crystal	space group	system	functional	result	measured
silicon dioxide (SiO2)	P6_322	under uniaxial strain of -2% in the [1-100] direction	PBEsol	volume 16 Å³/atom	unstrained SiO2 (P3121): volume 12.62 Å³/atom (diffraction)
Ag2BaSiSe2Te2	Fmm2	-	PBEsol	volume 28 Å³/atom	-
NiCoMnV	Pmmm	-	PBEsol+DMFT	largest lasting moment of a d shell in the paramagnet 1.251 μB; largest instantaneous moment of a d shell 2.305 μB; mass enhancement of the quasiparticles 2.233	-
K2Mg2SbBi	P2_1/m	-	HSE06	volume 33 Å³/atom	-
CsIBr	C2/m	C2/m-ordered, unlike-pair fraction 50%	HSE06	energy relative to the Cm order with 100% unlike pairs -47.46 meV/atom	-
Co6Ta2B	Fm-3m	ferromagnetic order	HSE06	magnetic moment 0.4 μB/atom	-
ZrScNO2	Imma	-	HSE06	formation energy -2.7 eV/atom	-
ruthenium monophosphide (RuP)	Immm	-	r2SCAN+SOC	density of states within about 0.2 eV of the Fermi level 0.378 states/eV per atom; mean Fermi velocity 5.600 10⁵ m/s	-
C22H25Br2NO2S2Si	P-1	-	PBEsol	hole mass (harmonic mean over directions) 3.595 m_e	-
In5Fe	I4/mcm	-	HSE06	calculated band gap 0.0 eV	-
lead(II) telluride (PbTe)	P6_3/mmc	under uniaxial strain of +1% in the [0001] direction	TASK	calculated band gap 1.0 eV	unstrained PbTe (phase not stated): band gap 0.31 eV (300 K, at L point)
ordered ZnS0.4Se0.2Te0.4	Cm	-	HSE06	calculated smallest direct gap 2.002 eV	-